Computed values

- tetragonal CsIr<sub>2</sub>P<sub>2</sub> [No. 139]: phonons alone in r²SCAN, at 300 K mean free path of electrons at 300 K in r2SCAN 13.8 nm
- rhombohedral NaSn<sub>2</sub>As<sub>2</sub> [No. 166]: DFT-PBEsol phonon-limited resistivity at 300 K 95.1 μΩ cm; vs observed: resistivity 290 μΩ cm (single crystal, in the basal plane, 295 K, two-probe)